Computed values

PBEsol+D3 gives Na2AlGaF8 (space group #38) (remark: doubtful: it includes the strain energy of another functional's geometry) an E_mix (ref. NaAlF4 and NaGaF4, both Cmcm) of 6.283 meV per atom.

PBE0@PBE gives yttrium niobate (space group #4) a calculated band gap Eg of 5.27 eV. Experimentally, YNbO4 (C2/c) has a band gap of 4.4 eV (transmittance).